DFT results

With revPBE+D3(BJ), we obtain for ceria (cerium(IV) oxide) a volume of 13.5 Å³/atom. As measured, CeO2 (Fm-3m) has a volume of 13.18 Å³/atom (298 K, diffraction).
Calculations on PbCd5Se3S2Te in Cm with GGA-PBE yield a volume of 31.3 Å³/atom.